According to DFT (r2SCAN), the (110) surface plane of VPd in P4/mmm (t_film = 9.4 Å) has a density of states N(E) averaged over approximately E_F ± 0.2 eV of 1.223 states/eV per atom. At the DFT (r2SCAN) level, GaAlS2Se in Cm shows a m_h* (harmonic average over directions) of 1.051 m_e. At the vdW-DF3-opt1 level, the (11-20) surface plane of CaZnPH in R-3m (t_film = 9.9 Å) (remark: doubtful: it includes the strain energy of another functional's geometry) shows a surface formation energy of 0.92 J m-2. At the DFT (r2SCAN) level, the (010) surface of K2AgAuS2 in C2/m (6.3 Å film) shows a VBM depth below vacuum of 4.91 eV. According to DFT (r2SCAN), the neutral O vacancy in LaNi2O4 in I41/a (relative to the pure elements, supercell of 28 atoms) has an E_form of 3.19 eV. According to optB88-vdW, MgIn6Sn2 in P-3m1 has a computed band gap of 0.00 eV. At the AM05 level, Cu2GeTeSe2 in Cmc21 (remark: doubtful: it includes the strain energy of another functional's geometry) shows an E_f of -0.13 eV per atom. At the optB86b-vdW level, HfSn2GeO8 in Cmmm shows an electron effective mass of 0.28 m_e. At the LAK level, TiNbMn4 in P-3m1 (remark: doubtful: the cells may be in different spin or electronic states, so their differences needn't come from the stated change) shows a density of states N(E) averaged over approximately E_F ± 0.4 eV of 1.278 states/eV per atom. At the DFT (PBEsol) level, Ga2ScAlO6 in R3 shows a computed band gap of 3.67 eV. At the PBEsol+D3(BJ) level, the (010) surface plane of AgZnGaSe3 in Cm (t_film = 10.0 Å) (remark: doubtful: it includes the strain energy of another functional's geometry) shows a surface formation energy of 0.64 J m-2. According to r2SCAN+SOC, a Sc atom occupying a Ti lattice site (site 1 of 3) in Ti5Ge in C2/m (1-in-30 replacement) has a density of states N(E) averaged over approximately E_F ± 0.4 eV of 1.127 states/eV per atom. According to DFT (r2SCAN), the (10-11) surface plane of Pt2Te in P63/mmc (t_film = 12.6 Å) has a density of states N(E) averaged over approximately E_F ± 0.2 eV of 0.472 states/eV per atom. According to DFT (LDA), the (100) surface plane of Ca2Zr3O8 in C2/m (t_film = 10.5 Å) has a VBM depth below vacuum of 4.40 eV. According to SevenNet-0 (machine-learned potential), a neutral Mg-on-Au antisite defect (4-fold site) in Sr2MgAu3Al4 in P-4m2 (relative to the pure elements, supercell of 30 atoms) has an E_form of 1.36 eV. At the hybrid DFT (HSE06) level, the (0001) surface plane of Fe4CoAl2 in R-3m (t_film = 11.5 Å) shows a density of states N(E) averaged over approximately E_F ± 0.2 eV of 0.330 states/eV per atom, a spin polarization P close to the Fermi level of -20.10 % and a maximum local spin moment of 3.061 μ_B. At the DFT (PBEsol) level, a Ge atom occupying an Al lattice site in Ti2MnPt2CuAl2 in P-4m2 (1-in-8 replacement) shows a density of states N(E) averaged over approximately E_F ± 0.4 eV of 0.644 states/eV per atom. According to HISS+SOC, A15 V3Al (remark: doubtful: the run may have ended in a false, metastable or unconverged electronic or spin state) has a density of states N(E) averaged over approximately E_F ± 0.4 eV of 0.826 states/eV per atom. According to DFT (LDA), the (110) surface plane of CuSbTe in Pnma (t_film = 8.2 Å) has a VBM depth below vacuum of 5.00 eV. At the MEAM (force field) level, MnFe5 in P6/mmm shows a highest Γ-point phonon frequency of the simulation cell of 267.3 cm^-1. According to BEEF-vdW, the neutral Ga self-interstitial in Y8GaAl2 in P-1 (relative to the pure elements, supercell of 33 atoms) (remark: doubtful: it includes the strain energy of another functional's geometry) has an E_form of -0.54 eV. At the RPA@r2SCAN level, Cr3MoB4 in Cm shows an E_f of -0.46 eV per atom. At the DFT (PBEsol) level, CsKNa10As4 in C2/m shows an E_f of -0.35 eV per atom. According to r2SCAN+rVV10, Ni5Al2Ge in C2/m has a density of states N(E) averaged over approximately E_F ± 0.4 eV of 0.550 states/eV per atom. At the DFT (PBEsol) level, BaCaZnP2 in Cmc21 shows a transverse wave speed c_T in a polycrystalline solid of 2.812 km s⁻¹ and an elastic Debye temperature θ_D of 322.0 K. At the DFT (LDA) level, the neutral Ga vacancy (site 1 of 3) in Ga3Al3P5Sb in P3m1 (relative to the pure elements, supercell of 36 atoms) (remark: doubtful: it includes the strain energy of another functional's geometry) shows an E_form of 4.01 eV. At the DFT (r2SCAN) level, the (100) surface of GaTaO4 in Pna21 (8.4 Å film) shows a computed band gap of 3.03 eV. Measurements on bulk GaTaO4 (P2/c) find a band gap of 4.61 eV (powder, diffuse reflectance). At the DFT (LDA) level, KMnCl3 in P21/m (remark: not the ground state) shows a maximum local spin moment of 4.768 μ_B. Experimentally, KMnCl3 (orthorhombic, Pnma) has an ordered moment of 3.78 μB (for Mn, 1.4 K). According to HSE06+D3(BJ), a nanosheet of ThOHCl in R-3m (2 ML) has a VBM depth below vacuum of 8.70 eV. At the hybrid DFT (HSE06) level, the (11-20) surface of Ti3WRu4 in R-3m (10.8 Å film) (remark: doubtful: it includes the strain energy of another functional's geometry) shows a surface formation energy of 2.45 J m-2. According to HISS, BeP2 in C2/c has a computed lowest direct bandgap of 2.038 eV. At the DFT (r2SCAN) level, the (101) surface plane of Cs2VCl4Br2 in I4/mmm (t_film = 11.9 Å) shows a surface formation energy of 0.04 J m-2.